Simulation summary

rhombohedral YCrF6 (space group #148), in the BiCrF6 lattice / r2SCAN+rVV10 / largest spin moment on one atom: 2.549 μB
B-type yttrium oxide / r2SCAN (remark: without LO-TO splitting) / highest zone-center phonon frequency: 612 cm-1; vs expt.: Y2O3 (Ia-3): highest zone-centre phonon 592 cm⁻¹ (powder, Raman)
Zr6HfAl (space group P-6m2), on the lattice of Ti6HfAl / MACE-MPA-0 (machine-learned potential) / lowest optical phonon at the zone centre (negative if imaginary): 48.15 cm⁻¹
CdGeAsP (space group I212121) / PET-MAD-S 1.6 (machine-learned potential) / volume: 23.8 Å³/atom
Na2Pd3Se4 (space group Fmmm) / MACE-MPA-0 (machine-learned potential) / formation energy: -0.57 eV/atom
tetragonal Ta3Ni (space group #123) / PBEsol (remark: without LO-TO splitting) / highest zone-center phonon frequency: 200 cm-1
Sr2ZnO2I2 (space group C2/m) / DD-PBE0 / calculated band gap: 4.89 eV
Y3AlN (space group Pm-3m) / LDA / volume: 20.5 Å³/atom